DFT results

Crystal, Symmetry, Case, Theory, Remark, Result, lab value
RbOsBr6, R-3m, under an applied pressure of 1 GPa, r2SCAN, -, volume 34.1 Å³ per atom, -
Co2InAg3Au4, Amm2, -, r2SCAN, not the ground state, magnetic moment 0.42 μB per atom, -
InAl4N2As3, I-4m2, -, PET-MAD-S 1.6 (machine-learned potential), -, shear modulus (Hill average) 46.98 GPa; Young's modulus (Hill average) 120.9 GPa; elastic constant C11 158.8 GPa; elastic constant C12 52.26 GPa; elastic constant C13 74.32 GPa; elastic constant C33 132.0 GPa, -
zincblende manganese(II) telluride, -, under biaxial strain of +0.75% in the (111) plane, r2SCAN, -, "largest spin moment on one atom 4.522 μB; orbital moment of the most magnetic element 0.011 μB; energy relative to the unstrained cell 0.766 meV/atom; mean in-plane stress, positive in tension 0.503 GPa", "unstrained MnTe (NiAs type, P63/mmc): ordered moment 5 μB (for Mn)"
FeNiSi, P6_3/mmc, -, PBEsol, -, lattice constant a 3.894 Å; lattice constant c 4.881 Å; density 7.390 g/cm³; mean distance to the nearest neighbour 2.312 Å, -
TiRu5Al4, P4/mmm, -, PET-OMat-S (machine-learned potential), -, bulk modulus 196 GPa, -
Ru2Pt7, P-31m, -, MS-PBEl, doubtful: it includes the strain energy of another functional's geometry, formation energy 0.00 eV per atom, -
InScBi, P4/nmm, on the lattice of MgScBi, WC, -, density of states within about 0.2 eV of the Fermi level 0.889 states/eV per atom, -
Ga5N2As2Sb, Cm, -, WC, doubtful: it includes the strain energy of another functional's geometry, formation energy -0.16 eV per atom, -
B19 TiPd, Pmma, -1% uniaxial strain along [001], rev-vdW-DF2, -, density of states within about 0.2 eV of the Fermi level 1.192 states/eV per atom; mean Fermi velocity 2.950 10⁵ m/s, -
Co4Pd, R-3m, -, EAM (force field), -, lowest optical phonon at the zone centre (negative if imaginary) 66.32 cm⁻¹, -
BaCeCo2O6, P4/mmm, under an applied pressure of 6 GPa, PBEsol, -, magnetic moment 0.20 μB per atom, -
ordered In0.6Al0.4P, R3m, under biaxial strain of -3% in the (11-20) plane, GW (G0W0@PBEsol), -, calculated smallest direct gap 1.864 eV, "In0.6Al0.4P (alloy, P63mc): band gap 2.23 eV (nanostructure, 300 K, photoluminescence)"
LiMgLa2Ru2Si4, C222, -, vdW-DF2, -, density of states within about 0.2 eV of the Fermi level 0.847 states/eV per atom, -
RhAsS, Pmn2_1, -, revTPSS, -, volume 16.7 Å³ per atom, -
triiron silicide (Fe3Si), Fm-3m, -, HSE06, -, density of states within about 0.2 eV of the Fermi level 0.654 states/eV per atom; spin polarisation near the Fermi level -65.24 %; elastic constant C11 -124.2 GPa; elastic constant C12 347.0 GPa; elastic constant C44 -206.3 GPa; largest spin moment on one atom 2.890 μB, "C11 232 GPa (single crystal, 293 K, ultrasonic), C12 156 GPa (single crystal, 293 K, ultrasonic), C44 135.55 GPa (DO3), ordered moment 2.4 μB (for Fe)"
ordered ZnSn0.5Ge0.5P2, P1, -, r2SCAN, -, volume 21.2 Å³ per atom, -
Pd4Ag2Au, Immm, -, LDA, doubtful: it includes the strain energy of another functional's geometry, formation energy -0.02 eV per atom, -
ordered Hf0.25Ti0.75O2, C2/m, -, PBEsol, -, calculated band gap 1.94 eV, -
Ag2ZnSnS3Te, Cm, -, r2SCAN, -, formation energy -0.41 eV per atom, -
hexagonal Mn3Ge, P63/mmc, +0.75% uniaxial strain along [0001], r2SCAN, -, magnetic moment 2.62 μB per atom, "unstrained Mn3Ge (D0_22, I4/mmm): saturation moment per atom 0.23 μB (298 K, composition Mn3.4Ge)"
AgCu2Al5, Cm, -, HSE06, -, formation energy -0.07 eV per atom, -
Rh4Pt6NiRu, P-1, -, HSE06, -, calculated band gap 0.00 eV, -
CuInSi2O6, R3, -, r2SCAN, doubtful, hole mass (harmonic mean over directions) 4.490 m_e, -